DFT results

| Crystal | Symmetry | System | Functional | Remark | Result | lab value |
|---|---|---|---|---|---|---|
| TaSi2CGe2 | P3m1 | - | PBEsol | - | calculated density 7.066 g/cm3; average nearest-neighbor distance ⟨d_NN⟩ 2.190 Å; cell parameter a 3.085 Å; lattice constant c 11.25 Å; ⟨d⟩ from the Ta site to its 10 NNs 2.914 Å | - |
| LuCrO3 | R-3c | - | HSE06 | - | magnetic moment 0.00 μ_B/atom | - |
| C15b Laves phase MgCu4Sn | - | - | PBE | - | average volume per atom 14.8 Å³ per atom | - |
| cubic Laves phase ThIr2 | - | - | SevenNet-0 (machine-learned potential) | - | average volume per atom 19.1 Å³ per atom | volume = 18.60 Å³/atom (diffraction) |
| Cu2In2SSe3 | C2 | +3% equibiaxial strain in (100) | LDA | - | energy relative to the unstrained structure 8.076 meV per atom; average of the two in-plane principal stresses (tension taken as positive) 1.933 GPa | - |
| PbSb2O6-type SrSb2O6 | P-31m | - | PBE | - | average volume per atom 15.6 Å³ per atom | volume = 14.35 Å³/atom (294 K, diffraction) |
| Pt2Si | P63/mmc | at 6 GPa | PBEsol | - | electronic DOS in a window of about ±0.2 eV centered on the Fermi energy 0.417 states/eV per atom | - |
| HfPdSi2 | Pmc21 | - | PBE | - | electronic DOS in a window of about ±0.2 eV centered on the Fermi energy 0.358 states/eV per atom | - |
| CdMgSn2O6 | R3 | -1.2% equibiaxial strain in (11-20) | PBE | - | hole eff. mass (directional harmonic avg.) 2.291 mₑ; energy relative to the unstrained structure 2.523 meV per atom; average of the two in-plane principal stresses (tension taken as positive) -2.730 GPa | - |
| BN | Fmm2 | uniaxially strained by -1% along [010] | rev-vdW-DF2 | - | calculated E_gap 3.32 eV | unstrained BN (phase not stated): band gap = 6.0 eV |
| LaYO3 | P3m1 | - | LDA | doubtful: it includes the strain energy of another functional's geometry | formation energy -3.77 eV atom⁻¹ | - |
| CsCu2Br3 | Cmcm | - | AM05 | - | calculated E_g (direct) 1.827 eV | optical gap = 3.89 eV (powder, photoluminescence excitation peak at room temperature) |